DFT results

compound	space group	case	theory	remark	result	lab value
HfSnGe2O8	I-4	neutral O vacancy (2-fold site), 24-atom cell	PBE0	-	computed widest gap near the Fermi level 3.389 eV; computed gap between filled and empty levels 3.389 eV	-
zirconium orthosilicate (ZrSiO4)	I4_1/amd	(110) face, 9.4 Å thick	PBE0@PBE	-	ionization potential 9.49 eV	-
wurtzite indium(III) nitride	P6_3mc	carbon on the nitrogen site, substituted fraction x = 1/18	PBEsol	-	lattice constant a 3.531 Å; lattice constant c 5.728 Å; mean distance from the doped site to its 4 nearest neighbours 2.160 Å; change in volume per atom 0.448 %	-
Al1 As1 Ga2 Sb2	Cmc2_1	-	PBEsol	-	energy of formation -0.15 eV per atom	-
Cd1 Pb1 Se1 Te1	R3m	-	PBE	-	volume 29.3 Å³ per atom	-
TiCrP	P-62m	(10-10) surface, 16.6 Å film	PBE	doubtful	density of states within about 0.2 eV of the Fermi level 0.712 states/eV per atom	-
Bi1 Sb1 Se1 Te2	Cm	(010) face, 4.3 Å thick	TPSS	-	electron affinity 3.50 eV	-
β-Sn	I41/amd	(110) surface, 8.4 Å film	PBE	-	surface energy 0.51 J/m²	Sn (I41/amd): mean surface energy 0.68 J/m² (at the melting point)
KBiS2	R-3m	-	r2SCAN	-	lattice constant a 4.128 Å; lattice constant c 22.20 Å; density 4.749 g/cm³; mean distance to the nearest neighbour 2.940 Å; shortest distance between two atoms 2.854 Å	a = 4.13, c = 22.095 Å (293 K, synchrotron powder diffraction)
Al4 N3 P1	P3m1	neutral aluminum monovacancy (site 4 of 4), 32-atom supercell, elemental reference states	MACE-MPA-0 (machine-learned potential)	-	defect formation energy 3.73 eV	-
ordered Ga0.5Al0.5N	P3m1	(11-20) face, 7.9 Å thick	PBE	-	ionization potential 5.70 eV	-
ordered WS1.5Se0.5	P-3m1	-	HSE06	-	computed widest gap near the Fermi level 1.211 eV; computed gap between filled and empty levels 1.211 eV	-
strontium titanium oxide (SrTiO3)	Amm2	niobium on the titanium site, doped with 16.7% niobium	PBEsol	-	lattice constant a 3.919 Å; lattice constant b 5.537 Å; lattice constant c 5.541 Å; mean distance from the doped site to its 6 nearest neighbours 1.969 Å; change in volume per atom 1.510 %	-
trechmannite (AgAsS2)	-	neutral sulfur antisite on the arsenic site, 24-atom supercell, elemental reference states	PBEsol	-	defect formation energy 1.29 eV	-
ordered Ga0.25Al0.75Sb0.5As0.5	Amm2	neutral antimony antisite on the aluminum site (site 2 of 2), 32 atoms per supercell	WC	-	computed gap between filled and empty levels 0.000 eV	-
ordered Mg2Si0.5Ge0.5	R-3m	-	PBEsol	-	volume 21.3 Å³ per atom	-
BeBr2	P3121	neutral Br vacancy, 27-atom cell	LDA	-	computed widest gap near the Fermi level 3.689 eV; computed gap between filled and empty levels 0.386 eV	-
As1 Cr1 P1	C2/m	(100) face, 7.3 Å thick	PBEsol	doubtful	density of states within about 0.2 eV of the Fermi level 0.708 states/eV per atom	-
Al2 Cu1	C2/m	(100) face, 6.7 Å thick	LDA	-	computed band gap 0.00 eV	bulk Al2 Cu1 (Al2 Cu1 type, I4/mcm): band gap 0 eV (a metal, no gap)
FeSi-type ruthenium monosilicide	P2_13	germanium on the silicon site, substituted fraction x = 1/16	HSE06@PBE	-	computed widest gap near the Fermi level 0.714 eV; computed gap between filled and empty levels 0.714 eV	undoped RuSi (P213): band gap 0.31 eV (activated resistivity)
As1 Cl1 Fe2	-	tellurium on the chlorine site in a sheet, doped with 11.1% tellurium	PBEsol	-	height between the outermost atoms 3.489 Å; mean distance from the doped site to its 4 nearest neighbours 2.511 Å; change in area per atom 1.014 %	-
Sn2Pb3Se4Te	I4mm	-	LDA	-	computed gap between filled and empty levels 0.059 eV	-
4H-germanium	-	(0001) face, 13.1-Å-thick slab passivated with hydrogen	SCAN	-	ionization potential 4.51 eV	-
ordered PtPdSe2Te0.5S1.5	-	freestanding sheet	r2SCAN	-	electron affinity 4.09 eV	-
Ca1 Ge2 Pd2	I4/mmm	-	LDA	-	density of states within about 0.2 eV of the Fermi level 0.522 states/eV per atom	-
ordered Zr0.5Ti0.5Si2	Amm2	-	optB88-vdW	-	density of states within about 0.4 eV of the Fermi level 0.268 states/eV per atom	-
ordered PbTe0.25Se0.75	-	freestanding sheet	PBE	-	electron affinity 3.44 eV	-
ZrV2	I41/amd	under -1.2% of biaxial strain in the (001) plane	PBEsol	-	density of states within about 0.4 eV of the Fermi level 1.780 states/eV per atom	-
wurtzite zinc telluride	P6_3mc	-	rev-vdW-DF2	-	computed band gap 1.28 eV	ZnTe (P63mc): band gap 2.3 eV (nanostructure, micro-photoluminescence of single nanowires at room temperature)
β-TaNO	-	phosphorus on the oxygen site, substituted fraction x = 1/8	r2SCAN	-	net spin moment of the cell 0.999 μB; largest spin moment on one atom 0.293 μB	-
Al2 Ga1 In3 Sb6	Cm	neutral antimony monovacancy (site 2 of 6), 36-atom supercell, elemental reference states	PBEsol	doubtful	defect formation energy 2.45 eV	-
zirconium(IV) sulfide (ZrS2)	-	freestanding sheet	HSE06	-	ionization potential 6.91 eV	-